Calculated properties

MS2 predicts that zinc-blende SiGe [#216] has a volume of 21 A^3/atom.
MACE-MPA-0 (machine-learned potential) gives ZnSiN2 [R3m] a volume of 11 A^3/atom.
r²SCAN+D3(BJ) predicts that Zr3S2Se2Te2 [#5] has a volume of 27 A^3/atom.
PBEsol+D3 gives AlGaP2 [P-4m2] a volume of 20 A^3/atom.
SevenNet-l3i5 (machine-learned potential) gives ScAlN2 [Pmm2] a volume of 10 A^3/atom.
PET-MAD-S 1.6 (machine-learned potential) gives chalcopyrite CuBS2 a volume of 14 A^3/atom.
LDA predicts that Mg2CuAg3 [#166] has a volume of 17 A^3/atom.
GGA-PBE predicts that Mg6ZnCd3O10 [#6] has a volume of 11 A^3/atom.
PBE+D3(BJ) predicts that Al4Sb3As [#215] has a volume of 28 A^3/atom.
vdW-DF gives Li4Sc2BiSbS8 [#2] a volume of 21 A^3/atom.
GGA-PBEsol gives Pb2Si3Ge5 [#5] a volume of 25 A^3/atom.
GGA-PBE predicts that CsKPtCl3Br3 [R3m] has a volume of 33 A^3/atom.
LDA predicts that Ag2As2S3TeSe2 [#8] has a volume of 22 A^3/atom.
PET-MAD-S 1.6 (machine-learned potential) predicts that InGa2P3 [#44] has a volume of 22 A^3/atom.
GGA-PBE predicts that vacancy-ordered double perovskite Cs2WCl6 [Fm-3m] has a volume of 33 A^3/atom. When Cs2WCl6 (Fm-3m) is measured, the volume is 29.87 Å³/atom (293 K, diffraction).
r²SCAN gives TiNbSi4 [#22] a volume of 14 A^3/atom.
MACE-MPA-0 (machine-learned potential) predicts that NaTaO3 [#148] has a volume of 13 A^3/atom. Measurements on NaTaO3 (Pnma) find a volume of 11.74 Å³/atom (diffraction).
GGA-PBE predicts that Fe2ZnGe [#123] has a volume of 12 A^3/atom.
GGA-PBEsol predicts that MnP-type CrP [Pnma] has a volume of 12 A^3/atom. Experiment gives CrP (Pnma) a volume of 12.47 Å³/atom (diffraction).
GGA-PBE gives Pt3Al4 [#12] a volume of 18 A^3/atom.
Stillinger-Weber (force field) gives Cd4Hg2SeSTe4 [#5] a volume of 31 A^3/atom.
PET-OMAD-S (machine-learned potential) gives WTa2 [#69] a volume of 17 A^3/atom.
r²SCAN gives In4GaAs5 [#44] a volume of 27 A^3/atom.
PET-OMAD-S (machine-learned potential) predicts that WHfO4 [#47] has a volume of 12 A^3/atom.